Calculated properties

GGA-PBEsol gives NbRuCo<sub>2</sub> (#123) (remark: without LO-TO splitting) a highest zone-center phonon of 240 cm-1.

GGA-PBE predicts that B2 HfPt (#221) has a volume of 18.4 Å³/atom. Measurements on it find a volume of 16.85 Å³/atom (diffraction).

WC predicts that Pd3Ag2CuSn2 (Pmm2) (remark: doubtful: it includes the strain energy of another functional's geometry) has a formation energy of -0.26 eV/atom.

GGA-PBE gives SnF<sub>2</sub> (tin difluoride) (#92) (uniaxially strained by +1.6% along [100]) a density of 4.316 g/cm³, a longest distance from Sn to its first shell of neighbours of 2.371 Å and a mean transverse strain of -0.528 %. In the lab, unstrained SnF2 (monoclinic, C2/c) shows a density of 4.85 g/cm³.

PET-OMat-S (machine-learned potential) predicts that Ca2RuO4 (Cmce) (-2% biaxial strain in the (001) plane) has a volume of 12.5 Å³/atom. In experiments on unstrained Ca2RuO4 (Pbca), the volume is 12.69 Å³/atom (diffraction).

GGA-PBE predicts that α-manganese monotelluride (spin-polarized, FM) has a volume of 22.8 Å³/atom. Experiment gives MnTe (P63/mmc) a volume of 25.25 Å³/atom (diffraction).

HSEsol gives YNbO4 (P-4m2) a calculated band gap of 3.01 eV. Experimentally, YNbO4 (C2/c) has a band gap of 4.1 eV.

GGA-PBEsol predicts that CoAu<sub>6</sub>Si (#123) (fixed CoPd<sub>6</sub>Si cell) has a density of states within about 0.4 eV of the Fermi level of 0.660 states/eV per atom and a largest spin moment on one atom of 1.166 μB.

GFN1-xTB (tight binding) gives Si<sub>9</sub>C (#8) a lowest optical phonon at the zone centre (negative if imaginary) of 115.6 cm⁻¹.

PBE+D3(BJ) gives beta-gallium monoselenide (#194) (biaxially strained by +2.4% in the (0001) plane) a lattice constant a of 3.868 Å, a lattice constant c of 15.74 Å, a density of 4.841 g/cm³, a mean distance to the nearest neighbour of 2.481 Å, a shortest distance from Ga to its first shell of neighbours of 2.455 Å and a longest distance from Ga to its first shell of neighbours of 2.508 Å. In experiments on unstrained GaSe (hexagonal, P63/mmc), a = 3.755, c = 15.94 Å and the density is 5.03 g/cm³.

GFN1-xTB (tight binding) predicts that GeSi<sub>6</sub> (#160) has an electron effective mass of 0.37 m_e.

MACE-MPA-0 (machine-learned potential) predicts that GeSn<sub>2</sub>N<sub>4</sub> (#11) has a bulk modulus of 139 GPa.

r²SCAN+rVV10 gives cubic strontium titanium trioxide (#221) (remark: without LO-TO splitting) a highest zone-center phonon of 543 cm-1. Experimentally, SrTiO3 (Pm-3m) has a highest zone-centre phonon of 546.1 cm⁻¹ (cubic perovskite, single crystal, 300 K, FTIR reflectivity).

GGA-PBEsol predicts that rock-salt molybdenum mononitride (fixed TiN cell) has a density of states within about 0.2 eV of the Fermi level of 0.723 states/eV per atom and a mean Fermi velocity of 6.894 10⁵ m/s.

r²SCAN predicts that Hg<sub>5</sub>Zn<sub>3</sub>S<sub>4</sub>Se<sub>4</sub> (#8) has a volume of 25.2 Å³/atom.

PET-MAD-S 1.6+D3(BJ) (machine-learned potential) gives Ag<sub>2</sub>LiCl<sub>2</sub>Br (#156) (biaxially strained by +3% in the (0001) plane) an energy relative to the unstrained cell of 4.694 meV/atom and a mean in-plane stress, positive in tension of 1.158 GPa.